Ga8P3NAs4 (R3m, No. 160) | r2SCAN (remark: without LO-TO splitting) | top optical phonon 433 cm⁻¹
PtS2 (P-3m1, No. 164), biaxially strained by +0.8% in the (0001) plane | GFN1-xTB (tight binding) (remark: without LO-TO splitting) | top optical phonon 266 cm⁻¹ [observed: PtS2 (P-3m1): highest zone-centre phonon = 343 cm⁻¹ (film, Raman)]
rocksalt PbSe, biaxially strained by +0.8% in the (110) plane | PBEsol | density 8.295 g/cm³ | mean distance to the nearest neighbour 3.053 Å | shortest distance from Se to its first shell of neighbours 3.053 Å | longest distance from Se to its first shell of neighbours 3.074 Å | strain normal to the (110) plane -0.588 % [observed: unstrained PbSe (Fm-3m): density = 8.15 g/cm³ (300 K)]
In6Te2Se3S (Cm, No. 8) | r2SCAN+D3(BJ) | lattice constant a 20.79 Å | lattice constant b 4.096 Å | lattice constant c 10.04 Å | density 5.309 g/cm³ | mean distance to the nearest neighbour 2.652 Å | β of the conventional cell 117.5 °
HfZr2S3Se3 (P3m1), -3% uniaxial strain along [11-20] | HSE06 | calculated smallest direct gap 1.721 eV
AlGaIn2S6 (P-6m2, No. 187) | vdW-DF-C09 | energy of formation -0.9 eV per atom
Al4TeSeS2, sheet | HSE06@PBE | calculated smallest direct gap 2.212 eV
cubic perovskite MgRbF3 (Pm-3m, No. 221) | rSCAN | volume 13 Å³ per atom
Hg3CdSeTe3 (P4/mmm, No. 123) | PW91 | energy of formation -0.2 eV per atom
Ru4GeSi3 (R3, No. 146), ε_[0001] = +1.2%, uniaxial | r2SCAN | mean transverse strain -0.268 %
NbVO4 (Cmmm, No. 65), biaxially strained by -0.5% in the (100) plane | PBE | calculated band gap 0.0 eV
NbTaN2 (P-6, No. 174) | r2SCAN (remark: doubtful: it includes the strain energy of another functional's geometry) | energy relative to the P-62m order -1.979 meV/atom
rocksalt CsF | PBEsol | mean electronic relative permittivity 2.416 | long-wavelength refractive index (mean over directions) 1.554 | birefringence (extraordinary less ordinary index) 0.000 [observed: electronic permittivity = 2.16 (293 K), refractive index = 1.478 (291 K)]
WSi3C4 (P3m1, No. 156) | PET-MAD-S 1.6 (machine-learned potential) (remark: doubtful: the cell is unstable against strain in DFT) | bulk modulus 223 GPa
AuSbTeSe (R3m, No. 160) | PBEsol (remark: doubtful) | mean Fermi velocity 9.227 10⁵ m/s
SnFe2BaO6 (P4/mmm, No. 123) | r2SCAN | calculated band gap 0.0 eV